Simulation summary

Within PET-MAD-S 1.6 (machine-learned potential), Sn4Cu3Au [P-3m1] is found to have a formation enthalpy of -0.02 eV per atom.
Within GGA-PBE, a film with its surfaces parallel to the (101) planes of WSi2 (thickness ≈ 9 Å, Ge substituted for the outermost Si) is found to have an E_vac − EF of 4.80 eV.
Within MACE-MPA-0+D3(BJ) (machine-learned potential), InP is found to have a formation enthalpy of -0.18 eV per atom. In the lab, it shows a formation enthalpy of -88.7 kJ/mol (298 K).
rutile TiO2 [P42/mnm] was studied in WC, where its volume equals 10.4 Å³ per atom. In the lab, TiO2 (P42/mnm) shows a volume of 10.39 Å³/atom (diffraction).
Within PET-MAD-S 1.6 (machine-learned potential), CdGa2S4 [Ama2] is found to have a volume of 23.0 Å³ per atom. Experimentally, CdGa2S4 (I-4) has a volume of 22.37 Å³/atom (diffraction).
SrCa2Ga3Ge3H3 [R3] was studied in r²SCAN, where its electron band mass equals 0.27 m_e.
Within GGA-PBE, a (001)-oriented surface of SnS2 [Fd-3m] (7.8 Å thick film) (remark: doubtful: it includes the strain energy of another functional's geometry) is found to have a γ_surf of 0.28 J/m^2.
Within LDA, CoNi2Si4Ge2 [Imm2] (remark: doubtful: it includes the strain energy of another functional's geometry) is found to have a formation enthalpy of -0.40 eV per atom.
A (010)-oriented surface of ScCoSi [Pnma] (6.0 Å thick film) was studied in r²SCAN, where its theoretical energy gap equals 0.00 eV.
A (010)-oriented surface of ordered Hf0.5Ti0.5N [C2/m] (4.6 Å thick film) was studied in r²SCAN, where its E_vac − EF equals 3.34 eV.
A (11-20)-oriented surface of CdHfO3 [R3c] (5.5 Å thick film) was studied in r2SCANh, where its conduction band minimum below the vacuum level equals 3.29 eV.
Ge substituting for Si in TaSiAs [P4/nmm] (1 in 8) was studied in AM05, where its electronic DOS in a window of about ±0.4 eV centered on the Fermi energy equals 0.242 states/eV per atom.
Within HSE06+D3(BJ), a (010)-oriented surface of In3PSb2 [Imm2] (20.1 Å thick film) is found to have a theoretical energy gap of 0.87 eV.
Within r²SCAN, a neutral P vacancy in NiMoP2 [P63/mmc] (32-atom cell) is found to have an electronic DOS in a window of about ±0.4 eV centered on the Fermi energy of 0.362 states/eV per atom.
Within GGA-PBE, a (0001)-oriented surface of Rb3Bi [P6_3/mmc] (11.6 Å thick film) is found to have a conduction band minimum below the vacuum level of 2.10 eV.
A (100)-oriented surface of ordered Zr0.5Hf0.5O2 [I-4m2] (6.0 Å thick film) was studied in GGA-PBE, where its γ_surf equals 0.93 J/m^2.
A (11-20)-oriented surface of Cs2O [R-3m] (8.5 Å thick film) was studied in HSE, where its theoretical Eg^dir equals 1.411 eV. Measurements on bulk Cs2O (R-3m) find a smallest direct gap of 2.2 eV (powder, 4.2 K, optical absorption).
A neutral Sc interstitial (Sc_{i}) in half-Heusler ScNiSb (24-atom supercell, referenced to the pure elements) was studied in LDA (remark: doubtful), where its formation energy equals 2.40 eV.
A sheet of BiSb3S3Te3 [Cm] (2 layers) was studied in HSE06@PBE (remark: doubtful), where its conduction band minimum below the vacuum level equals 4.69 eV.
Within MACE-MPA-0 (machine-learned potential), CdSnP2 [R3m] is found to have a Voigt–Reuss–Hill shear modulus of 14.47 GPa, a VRH Young's modulus of 39.79 GPa, an elastic stiffness c11 of 79.86 GPa, an elastic stiffness c12 of 51.47 GPa, an elastic stiffness c13 of 31.98 GPa and an elastic stiffness c33 of 87.72 GPa.
A (0001)-oriented surface of Pt2Ni [P-3m1] (6.5 Å thick film) was studied in GGA-PBE (remark: doubtful: it includes the strain energy of another functional's geometry), where its γ_surf equals 0.96 J/m^2.
Within B3LYP, Sn substituting for Sc (9-fold site) in ScSbSeTe2 [Cm] (1 in 6) is found to have a maximum spin magnetic moment on a single atom of 0.085 Bohr magnetons.
ZnGeBr6 [R3] was studied in LDA (remark: doubtful), where its harmonic average of the effective mass of holes over crystal directions equals 1.089 m_e.
Within PW91, ordered Cd0.5Zn0.5Te [R3m] is found to have a theoretical energy gap of 0.63 eV.
A (100)-oriented surface of In3Ga2P3As2 [Imm2] (6.2 Å thick film) was studied in GGA-PBE, where its γ_surf equals 0.59 J/m^2.
Y substituting for Zr in ZrO2 [P42/nmc] (1 in 8) was studied in LDA, where its substitution energy equals 2.27 eV.
Within GGA-PBE, Ni2Cu [P-3m1] is found to have a lattice constant a of 2.505 angstrom, a unit cell dimension c of 6.178 angstrom, a crystal density of 8.946 g/cm3, a mean nearest-neighbor separation of 2.486 angstrom and a minimum distance between any two atoms of 2.477 angstrom.
Within PBE+D3(BJ), a sheet of CeTe3 [Cmcm] (1 layer) is found to have a cleaving energy of 0.53 J/m^2.
A (0001)-oriented surface of Ru2Ir [P-3m1] (6.6 Å thick film) was studied in GGA-PBEsol, where its mean nearest-neighbor separation equals 2.636 angstrom, its z_max − z_min of the slab's atomic positions equals 4.272 angstrom and its minimum distance between any two atoms equals 2.636 angstrom.
CoCuAl3 [P3m1] was studied in MACE-MPA-0 (machine-learned potential), where its formation enthalpy equals -0.40 eV per atom.
Within r²SCAN, a (10-11)-oriented surface of Hf2N2Se [P-3m1] (11.2 Å thick film) is found to have an E_vac − EF of 3.33 eV.
lithium-intercalated graphite (LiC6) was studied in GGA-PBEsol, where its volume equals 8.4 Å³ per atom.